DFT results

As$_{2}$Te$_{2}$Se (R$\bar{3}$m) / r2SCAN+D4 / ΔE$_{f}$: 0.0 eV per atom
alpha-hafnium diantimonide / r2SCAN / average volume per atom: 24 A^3/atom [experimental value: volume 24.00 Å³/atom (diffraction)]
Ca$_{35}$ZrN$_{12}$Te$_{18}$ (P1) / r2SCAN+rVV10 (remark: the magnetic order is undecided) / largest atomic magnetic moment: 0.36 μ_B / saturation magnetic polarisation J$_{s}$: 0.00 T / energetic preference for ferromagnetism over the lowest-lying alternative ordering: -1 meV per magnetic atom
KDy$_{3}$S$_{4}$ (P6$_{3}$/mmc) / r2SCAN / elongation of the equilibrium morphology: 1 / flatness of the Wulff construction: 1.5 / weighted surface energy γ̄ (Wulff shape): 0.75 J m⁻² / formation energy of a 5 nm nanoparticle: -2.083 eV per atom / equilibrium crystal shape (ECS) sphericity Ψ: 0.91 / relative area of the {0001} form in the equilibrium morphology: 34 %
Cu2O(SeO3) (P21/c) / r2SCAN / K$_{0}$: 60 GPa [experimental value: Cu2O(SeO3) (cubic, P213): bulk modulus 74.8 GPa (quoted from earlier high-pressure experiment)]
Mg2Si (Fm-3m), interstitial Cu / the study of a defect (r2SCAN, against HSE06's band edges) / defect formation enthalpy at mid-gap E$_{F}$ under the growth conditions most favourable to the defect: 1.35 eV / interstitial E$_{f}$ at E$_{F}$ = E$_{g}$/2 (elemental chemical potential): 1.07 eV
ZnAlBiTe (R3m) / HSE06 / calculated direct gap E$_{g}$^dir: 1.03 eV / calculated band gap with SOC: 0.45 eV
AsSe$_{2}$ (C2/m) / r2SCAN+D4 / crystal density: 5.35 g/cm^3 / decomposition energy (negative if stable): 58 meV per atom